First-principles data

## β-Ga2O3 [C2/m]
PBE0@PBE results
calculated smallest valence-to-conduction band gap at the same k-point: 4.749 eV
measured: smallest direct gap 4.9 eV (β, ARPES)

## TiS2 [I-42d], (110) surface, 7.6 Å film
HSE03 results
calculated smallest valence-to-conduction band gap at the same k-point: 1.738 eV

## β-Sn3N4
HSE06@PBE results
calculated smallest valence-to-conduction band gap at the same k-point: 1.310 eV
measured: Sn3N4 (γ, spinel, Fd-3m): band gap 1.55 eV

## cubic GaN(1 1 0) surface, 6.4 Å film
LDA results
calculated smallest valence-to-conduction band gap at the same k-point: 1.639 eV
measured: bulk GaN (cubic, F-43m): band gap 3.3 eV

## InGaAlN3(0 1 0) surface [Cm], 9.8 Å film
HSE06@PBE results
calculated smallest valence-to-conduction band gap at the same k-point: 2.346 eV

## Sc2AlN3(1 0 0) surface [C2/m], 9.2 Å film
GGA-PBEsol results
calculated smallest valence-to-conduction band gap at the same k-point: 1.119 eV

## GeSiO4 [C2221]
LDA results
calculated smallest valence-to-conduction band gap at the same k-point: 4.181 eV

## Te8S(1 0 0) surface [C2], 11.0 Å film
HSE06@PBE results
remark: doubtful: the k-points may have missed a band edge, or a crossing of bands
calculated smallest valence-to-conduction band gap at the same k-point: 1.326 eV

## GaInAsSb(11-20) surface [R3m], 8.8 Å film
WC results
calculated smallest valence-to-conduction band gap at the same k-point: 0.753 eV

## InGaAlAs3, thin film exposing the (010) face, about 10 Å thick ({100} on the underlying tetragonal axes)
HSE06@PBE results
calculated smallest valence-to-conduction band gap at the same k-point: 1.548 eV

## Ga2BSbAs2(11-20) surface [P3m1], 7.8 Å film
r2SCAN+D3(BJ)-ATM results
calculated smallest valence-to-conduction band gap at the same k-point: 1.284 eV

## AlGa3As4(0 1 0) surface [Cm], 9.9 Å film
HSE06@PBE results
calculated smallest valence-to-conduction band gap at the same k-point: 2.203 eV
measured: Ga0.75Al0.25As (alloy, F-43m): band gap 1.81 eV (film, 300 K, direct, reflectivity)

## BAl2P2As [Imm2]
PBE0@PBE results
calculated smallest valence-to-conduction band gap at the same k-point: 2.776 eV

## YAlO3 [R-3c]
HSEsol results
calculated smallest valence-to-conduction band gap at the same k-point: 6.784 eV

## Y2Cl3 [C2/m]
HSE06@PBE results
calculated smallest valence-to-conduction band gap at the same k-point: 1.379 eV
measured: optical gap 1.14 eV (at room temperature, from optical reflectance, on a pressed powder)

## wurtzite GaAs [P63mc], (10-10) surface, 6.9 Å film
HSE06@PBE results
calculated smallest valence-to-conduction band gap at the same k-point: 1.846 eV
measured: bulk GaAs (zincblende, F-43m): band gap 1.42 eV (297 K, earlier measurement quoted from literature)

## GeBi2Te4 [R-3m]
optB86b-vdW results
calculated smallest valence-to-conduction band gap at the same k-point: 0.516 eV
measured: band gap 0.18 eV

## orthorhombic BiF3(0 0 1) surface, 7.6 Å film
GGA-PBEsol results
calculated smallest valence-to-conduction band gap at the same k-point: 4.372 eV

## rocksalt SrS(0 0 1) surface, 8.9 Å film
HSEsol results
calculated smallest valence-to-conduction band gap at the same k-point: 3.354 eV
measured: bulk SrS (NaCl type, Fm-3m): smallest direct gap 4.83 eV (single crystal, 2 K, direct gap at X point)

## In3GaP4 [Cm]
HSE06 results
calculated smallest valence-to-conduction band gap at the same k-point: 1.481 eV
measured: In0.75Ga0.25P (P63mc): band gap 1.6 eV (nanostructure, 10 K, photoluminescence assigned to band-to-band emission)

## SnSi2(1 0 0) surface [I-4m2], 4.1 Å film, hydrogen-capped
LDA results
calculated smallest valence-to-conduction band gap at the same k-point: 1.275 eV

## beta-TaNO(0 1 0) surface, 10.1 Å film
r²SCAN results
calculated smallest valence-to-conduction band gap at the same k-point: 0.909 eV
measured: bulk TaNO (P21/c): smallest direct gap 2.67 eV (powder, optical)

## YTaO4(0 1 0) surface [P2/c], 10.7 Å film
PBE0@PBE results
calculated smallest valence-to-conduction band gap at the same k-point: 7.039 eV
measured: bulk YTaO4 (C2/c): band gap 5.0 eV (transmittance)

## KLuS2(11-20) surface [R-3m], 6.0 Å film
GGA-PBEsol results
calculated smallest valence-to-conduction band gap at the same k-point: 1.857 eV

## Al2CS [R3m], (11-20) surface, 13.8 Å film
r²SCAN results
calculated smallest valence-to-conduction band gap at the same k-point: 1.189 eV

## CaC2-II [C2/c]
PBE0@PBE results
calculated smallest valence-to-conduction band gap at the same k-point: 4.805 eV

## CaMg2Bi2(0001) surface [P-3m1], 7.6 Å film
WC results
calculated smallest valence-to-conduction band gap at the same k-point: 0.701 eV

## ZrTiO4 [C2/m]
HSE06 results
calculated smallest valence-to-conduction band gap at the same k-point: 5.109 eV
measured: ZrTiO4 (alloy, Pbcn): band gap 3.65 eV (diffuse reflectance at room temperature)

## LiScO2(0 0 1) surface [P41212], 9.9 Å film
HSE06 results
calculated smallest valence-to-conduction band gap at the same k-point: 4.599 eV

## LiGaS2, thin film exposing the (11-20) face, about 8 Å thick (on the ordered crystal's own axes), with Te for the outermost S
PBE0@PBE results
calculated smallest valence-to-conduction band gap at the same k-point: 3.395 eV

## GeSb2Se2Te2 [R3m]
GGA-PBEsol results
calculated smallest valence-to-conduction band gap at the same k-point: 0.333 eV

## Cd2SnO4(0 1 0) surface [Pbam], 14.9 Å film
HSE06@PBE results
calculated smallest valence-to-conduction band gap at the same k-point: 1.888 eV